DFT-PBEsol predicts that β-Cu2P2O7 in C2/m has a max. atomic moment of 0.59 μB, a magnetization of 0.00 T and a lowest energy among non-FM spin configurations, referenced to FM of -46 meV per magnetic atom.
DFT-r2SCAN gives NpCrS3 in Pnma a max. atomic moment of 3.71 μB and a magnetization of 0.00 T.
r2SCAN+rVV10 gives MoCsI4 in C2/m a max. atomic moment of 2.20 μB, a magnetization of 0.00 T and a lowest energy among non-FM spin configurations, referenced to FM of -157 meV per magnetic atom.
r2SCAN+rVV10 predicts that FeAgCs2Br6 in P-3m1 has a max. atomic moment of 3.93 μB, a magnetization of 0.00 T and a lowest energy among non-FM spin configurations, referenced to FM of -13 meV per magnetic atom.
r2SCAN+U gives PdMnF6 in R-3 a max. atomic moment of 2.66 μB, a magnetization of 0.58 T and a lowest energy among non-FM spin configurations, referenced to FM of 3 meV per magnetic atom.
DFT-PBE predicts that MnLi3As2 in Ibam has a max. atomic moment of 3.25 μB, a magnetization of 0.00 T, a Fermi-level spin polarization magnitude of 0.0 % and a lowest energy among non-FM spin configurations, referenced to FM of -103 meV per magnetic atom.
r2SCAN+U gives CrFe2Na3O6 in C2/m (remark: the magnetic order is undecided) a max. atomic moment of 4.01 μB, a magnetization of 0.00 T and a lowest energy among non-FM spin configurations, referenced to FM of -25 meV per magnetic atom.
DFT-r2SCAN predicts that Ni4UP2 in P42/mnm has a max. atomic moment of 1.80 μB, a magnetization of 0.00 T, a Fermi-level spin polarization magnitude of 0.0 % and a lowest energy among non-FM spin configurations, referenced to FM of -30 meV per magnetic atom.
DFT-r2SCAN predicts that post-perovskite OsNaO3 has a max. atomic moment of 1.17 μB, a magnetization of 0.00 T and a lowest energy among non-FM spin configurations, referenced to FM of -95 meV per magnetic atom. As measured, OsNaO3 (perovskite, Pnma) has an ordered moment of 1 μB (for Os).
r2SCAN+U predicts that FeO in R-3m has a max. atomic moment of 3.80 μB, a magnetization of 0.27 T, a Fermi-level spin polarization magnitude of 85 % and a lowest energy among non-FM spin configurations, referenced to FM of -36 meV per magnetic atom. Experiment gives FeO (Fm-3m) an ordered moment of 4.03 μB (for Fe, for the composition Fe₀.₉₉O, at 8 K, by neutron diffraction, on a powder).
r2SCAN+rVV10 predicts that Eu3BrCl5 in P3m1 has a max. atomic moment of 6.90 μB, a magnetization of 0.97 T and a lowest energy among non-FM spin configurations, referenced to FM of 1 meV per magnetic atom.
DFT-r2SCAN gives GdPdPt4 in F-43m a max. atomic moment of 7.05 μB, a magnetization of 0.79 T, a Fermi-level spin polarization magnitude of 23 % and a lowest energy among non-FM spin configurations, referenced to FM of 6 meV per magnetic atom.
r2SCAN+U gives FeK3O5 in I4/mcm a max. atomic moment of 1.44 μB, a magnetization of 0.23 T and a lowest energy among non-FM spin configurations, referenced to FM of 489 meV per magnetic atom.
DFT-r2SCAN predicts that Mn2CuF6 in C2 has a max. atomic moment of 4.14 μB, a magnetization of 0.25 T and a lowest energy among non-FM spin configurations, referenced to FM of -59 meV per magnetic atom.
DFT-HSE06 predicts that PdNiK2F6 in P4/mmm has a max. atomic moment of 1.73 μB and a magnetization of 0.00 T.
DFT-r2SCAN gives CoMn in Pm-3m a max. atomic moment of 3.46 μB and a magnetization of 2.55 T.